Calculated properties

InAl2N3 (P3m1) was studied in r2SCAN, where its wavenumber of the lowest-lying optical phonon at the Brillouin zone centre (negative if imaginary) equals 112.0 1/cm, its κl,avg (300 K) equals 85.33 W/mK, its κL (⊥ c, 300 K) equals 104.4 W/mK, its c-axis lattice thermal conductivity at room temperature equals 47.12 W/mK and its directionally averaged lattice thermal conductivity at room temperature without isotope scattering equals 85.87 W/mK.
Within r²SCAN+D3(BJ), trigonal TaPt2SSe5 (P3m1, no. 156) (-0.8% biaxial strain in the (0001) plane) is found to have an average volume per atom of 21 Å³/atom.
Within r2SCAN, hexagonal intermetallic IrRh (P-6m2, no. 187) (remark: without LO-TO splitting) is found to have an ω_max(Γ) of 225 1/cm.
Within rev-vdW-DF2, trigonal hafnium titanium sulfide Hf2TiS6 (P-3m1, no. 164) (remark: without LO-TO splitting) is found to have an ω_max(Γ) of 347 1/cm.
orthorhombic Cu2GeS3 (Imm2, no. 44) was studied in TM, where its density of states within about 0.2 eV of the Fermi energy equals 0.075 states/eV per atom.
rhombohedral intermetallic LaPtNiSn (R3m, no. 160) was studied in PBEsol, where its electron-phonon resistivity at 300 K equals 26 uOhm cm.
delafossite PdCoO2 (R-3m, no. 166) (+0.5% uniaxial strain along [0001]) was studied in PET-OMat-S (machine-learned potential) (remark: without LO-TO splitting), where its ω_max(Γ) equals 673 1/cm. In the lab, unstrained PdCoO2 (delafossite, R-3m) shows a highest zone-centre phonon of 730 cm⁻¹ (single crystal).
Within PET-OMAD-S (machine-learned potential), monoclinic MgZn3S2Te2 (Pm, no. 6) is found to have an average volume per atom of 24 Å³/atom.
Within r2SCAN, InGaAl2Sb4 (P-4m2) is found to have a length of lattice vector a of 4.426 Å, a length of lattice vector c of 12.52 Å, a mass per unit volume of 4.914 g/cm3 and a nearest-neighbor distance averaged over all atoms of 2.693 Å.
Within optB88-vdW, orthorhombic lutetium silicide LuSi (Cmcm, no. 63) (on the lattice of HfSi) (remark: doubtful) is found to have an average band velocity magnitude at EF of 4.153 10⁵ m/s.
Ba2Ca2Zn2Bi3As (Cm) was studied in r2SCAN, where its effective mass of electrons equals 0.11 m0.
hexagonal intermetallic NbPdGa (P6_3/mmc, no. 194) was studied in r2SCAN, where its bulk resistivity × MFP, c direction equals 5.448 10⁻¹⁶ Ω m².
Within PBEsol+DMFT, tetragonal intermetallic MoIr3Al2 (P4/mmm, no. 123) is found to have a largest screened d-shell local moment in the paramagnetic phase of 0.158 Bohr magnetons, a maximum short-time (τ = 0) d-shell moment of 1.776 Bohr magnetons and a mass enhancement factor of 1.080.
trigonal intermetallic NbTi4Mo (P3m1, no. 156) was studied in HSE06 (remark: doubtful: it includes the strain energy of another functional's geometry), where its formation energy equals 0.1 eV per atom.
Within r2SCAN, rhombohedral intermetallic BaHfBi2 (R-3m, no. 166) is found to have a formation energy of -0.7 eV per atom.
Within PBEsol, triclinic In4Ga2AsP3Sb2 (P1, no. 1) is found to have a formation energy of -0.2 eV per atom.
orthorhombic hafnium molybdenum nitride Hf2MoN (Immm, no. 71) was studied in PBEsol (remark: without LO-TO splitting), where its ω_max(Γ) equals 730 1/cm.
Within HSE06, cubic intermetallic MgScCuZn (F-43m, no. 216) is found to have a wavenumber of the lowest-lying optical phonon at the Brillouin zone centre (negative if imaginary) of 102.8 1/cm.
trigonal lithium yttrium telluride LiYTe2 (P3m1, no. 156) was studied in PBEsol, where its K0 equals 31 GPa.
Within MACE-MPA-0 (machine-learned potential), tetragonal titanium boride TiB2 (I4_1/amd, no. 141) is found to have an average volume per atom of 8 Å³/atom. In experiments on TiB2 (P6/mmm), the volume is 8.55 Å³/atom (diffraction).
full-Heusler Co2FeAl was studied in EAM (force field) (remark: without LO-TO splitting), where its ω_max(Γ) equals 340 1/cm.
Rh2CdIn3 (Fmmm) was studied in MACE-MPA-0 (machine-learned potential), where its formation energy equals -0.3 eV per atom.
tetragonal Ba2Ca2P2O (I4/mmm, no. 139) was studied in mBEEF, where its hole effective mass (harmonic mean over directions) equals 0.405 m0.
Within PET-OMat-S (machine-learned potential), monoclinic CsAcSeS (P2/m, no. 10) is found to have a K0 of 30 GPa.
Within PBEsol, rhombohedral cesium lanthanum indium iodide CsLaIn2I6 (R3, no. 146) (+1.6% biaxial strain in the (0001) plane) (remark: without LO-TO splitting) is found to have an ω_max(Γ) of 128 1/cm.
rhombohedral niobium molybdenum carbide NbMo2C2 (R-3m, no. 166) was studied in PBEsol, where its wavenumber of the lowest-lying optical phonon at the Brillouin zone centre (negative if imaginary) equals 116.9 1/cm, its phonon-limited basal-plane resistivity at room temperature equals 18.48 uOhm cm, its ρph(300 K) along c equals 29.04 uOhm cm, its EPC constant λ equals 0.641 and its electronic mean free path at room temperature equals 4.190 nm.
trigonal TeS2 (P-3m1, no. 164) (+1.5% biaxial strain in the (0001) plane) was studied in HSE06+D3(BJ), where its calculated band-gap energy equals 0.4 eV.
monoclinic platinum palladium selenide PtPdSe4 (P2_1/c, no. 14) (+3% biaxial strain in the (001) plane) was studied in M06-2X, where its calculated min. direct gap equals 3.585 eV.
trigonal Mo3TiC2Ge2 (P3m1, no. 156) was studied in PBEsol, where its Hill-averaged shear modulus GH equals 99.71 GPa, its E_VRH equals 258.4 GPa, its C11 equals 315.8 GPa, its C12 equals 140.1 GPa, its C13 equals 168.9 GPa and its C33 equals 312.6 GPa.
Within PBEsol, orthorhombic MgZnHg2SeTe3 (Pmm2, no. 25) (remark: without LO-TO splitting) is found to have an ω_max(Γ) of 255 1/cm.
LaAsO4 (I41/a) was studied in r2SCAN, where its formation energy equals -2.6 eV per atom. Measurements on LaAsO4 (P21/c) find a formation enthalpy of -1556.9 kJ/mol (298 K).
Within TASK, trigonal GaPbIO6 (P312, no. 149) (+1% biaxial strain in the (0001) plane, other dimensions held) is found to have a calculated band-gap energy of 2.8 eV.